Calculated properties

We ran SevenNet-0 (machine-learned potential) on W2Ta2Ge3Si5 (space group Pm) and found that its volume is 15.0 Å³ per atom.
When W3NbO8 (space group P2/m) is calculated with PBE, the volume is 11.4 Å³ per atom.
We ran r2SCAN+SOC on Ba2SnTiO6 (space group Fm-3m) (at 3 GPa) and found that its volume is 13.2 Å³ per atom.
We ran PBE on AlIn2GaO6 (space group R3) (-3% biaxial strain in the (0001) plane) and found that its volume is 10.8 Å³ per atom.
When Sc2RuBiO6 (space group R3) is calculated with SevenNet-0 (machine-learned potential), the volume is 12.7 Å³ per atom.
Experiment gives MoAl5 (P6322) a volume of 15.43 Å³/atom (diffraction). When MoAl5 (space group P6322) is calculated with WC, the volume is 15.2 Å³ per atom.
Experiment gives CaB2SnO6 (R-3) a volume of 10.96 Å³/atom (diffraction). We ran rSCAN on CaB2SnO6 (space group R-3) and found that its volume is 10.9 Å³ per atom.
We ran PBE on Ta4C3 (space group R3m) and found that its volume is 12.4 Å³ per atom.
We ran PBEsol on NbWGe2Si2 (space group Cm) (-1% biaxial strain in the (001) plane) and found that its volume is 14.5 Å³ per atom.
When ordered In0.5Al0.5N (space group I-42d) (+1.2% biaxial strain in the (001) plane) is calculated with PBEsol+D3(BJ), the volume is 12.6 Å³ per atom.
When Zr2PtNi (space group P4/mmm) is calculated with EAM (force field) (remark: doubtful: it relaxed to a cell whose proportions differ from the given one's by over 8%), the volume is 17.7 Å³ per atom.
As measured, Se (P21/c) at ambient pressure has a volume of 30.13 Å³/atom (diffraction). We ran r2SCAN on Se (space group C2/m) (at 6 GPa) and found that its volume is 21.0 Å³ per atom.